DFT results

With DFT-PBE, we obtain for a sheet of AlN (remark: without LO-TO splitting) a maximum zone-center phonon frequency (no LO-TO splitting) of 863 1/cm.

Calculations on Ga6P2AsSb3 in P3m1 with DFT-PBEsol (remark: without LO-TO splitting) yield a maximum zone-center phonon frequency (no LO-TO splitting) of 349 1/cm.

Calculations on a 2D form of TaS2 (-1.2% equibiaxial in-plane strain) with DFT-PBEsol (remark: without LO-TO splitting) yield a maximum zone-center phonon frequency (no LO-TO splitting) of 397 1/cm.

With PET-OMat-S (machine-learned potential), we obtain for In3GaSbAs3 in R3m, #160 (remark: without LO-TO splitting) a maximum zone-center phonon frequency (no LO-TO splitting) of 233 1/cm.

With TPSS, we obtain for 1T-PdTe2 (remark: without LO-TO splitting) a maximum zone-center phonon frequency (no LO-TO splitting) of 178 1/cm.

With GFN1-xTB (tight binding), we obtain for InGa5P6 in Cm (remark: without LO-TO splitting) a maximum zone-center phonon frequency (no LO-TO splitting) of 354 1/cm.

With DFT-PBEsol, we obtain for Li2NaPb in Fm-3m (remark: without LO-TO splitting) a maximum zone-center phonon frequency (no LO-TO splitting) of 277 1/cm.

With DFT-PBE, we obtain for HfSiC2 in P63mc, #186 (remark: without LO-TO splitting) a maximum zone-center phonon frequency (no LO-TO splitting) of 824 1/cm.

Calculations on α-Ti (+1% equibiaxial strain in (0001), other strain components zero) with DFT-PBE (remark: without LO-TO splitting) yield a maximum zone-center phonon frequency (no LO-TO splitting) of 175 1/cm.

With PET-OMat-S (machine-learned potential), we obtain for TiCuAl2 in Pmn21, #31 (remark: without LO-TO splitting) a maximum zone-center phonon frequency (no LO-TO splitting) of 397 1/cm.

With SevenNet-l3i5 (machine-learned potential), we obtain for Ba3ZrHf2O9 in P4/mmm, #123 (remark: without LO-TO splitting) a maximum zone-center phonon frequency (no LO-TO splitting) of 697 1/cm.

Calculations on AlB2-type YSi2 (+2% (0001) biaxial strain) with DFT-PBEsol (remark: without LO-TO splitting) yield a maximum zone-center phonon frequency (no LO-TO splitting) of 372 1/cm.

Calculations on ZrPtNi2Si4 in Pm, #6 with MACE-MPA-0 (machine-learned potential) (remark: without LO-TO splitting) yield a maximum zone-center phonon frequency (no LO-TO splitting) of 388 1/cm.

With DFT-PBE, we obtain for TiTaMoAl in F-43m, #216 (remark: without LO-TO splitting) a maximum zone-center phonon frequency (no LO-TO splitting) of 318 1/cm.

With PET-OMat-S (machine-learned potential), we obtain for hcp Y in P63/mmc, #194 (+1.5% axial strain in the [11-20] direction) (remark: without LO-TO splitting) a maximum zone-center phonon frequency (no LO-TO splitting) of 145 1/cm.

With DFT-PBE, we obtain for WC-type NbN in P-6m2 (remark: without LO-TO splitting) a maximum zone-center phonon frequency (no LO-TO splitting) of 516 1/cm.

Calculations on a 2D form of C (uniaxial strain of +4.8% in the sheet plane, transverse to the shortest primitive vector, no Poisson relaxation) with DFT-PBEsol (remark: without LO-TO splitting) yield a maximum zone-center phonon frequency (no LO-TO splitting) of 1491 1/cm.

With PET-OMat-S (machine-learned potential), we obtain for NaNbO2S in P4/mmm, #123 (remark: without LO-TO splitting) a maximum zone-center phonon frequency (no LO-TO splitting) of 420 1/cm.

With CHGNet 0.3.0 (machine-learned potential), we obtain for ordered W0.5Mo0.5O3 in Amm2, #38 (+1% (001) biaxial strain) (remark: without LO-TO splitting) a maximum zone-center phonon frequency (no LO-TO splitting) of 844 1/cm.

With DFT (r2SCAN), we obtain for a 2D form of SnO (remark: without LO-TO splitting) a maximum zone-center phonon frequency (no LO-TO splitting) of 637 1/cm.

Calculations on InSb (-1% (111) biaxial strain) with PET-OMat-S (machine-learned potential) (remark: without LO-TO splitting) yield a maximum zone-center phonon frequency (no LO-TO splitting) of 165 1/cm. In the lab, unstrained InSb (zincblende, F-43m) shows a highest zone-centre phonon of 179.6 cm⁻¹ (300 K, polarized micro-Raman).

With DFT-PBE, we obtain for In3GaAs2P2 in P-4m2, #115 (remark: without LO-TO splitting) a maximum zone-center phonon frequency (no LO-TO splitting) of 306 1/cm.

Calculations on InGaPBi in Pmm2 with MACE-MPA-0 (machine-learned potential) (remark: doubtful: it relaxed to a cell whose proportions differ from the given one's by over 8%; without LO-TO splitting) yield a maximum zone-center phonon frequency (no LO-TO splitting) of 297 1/cm.

With MACE-MPA-0 (machine-learned potential), we obtain for BaHfS3 in P63/mmc, #194 (remark: without LO-TO splitting) a maximum zone-center phonon frequency (no LO-TO splitting) of 366 1/cm.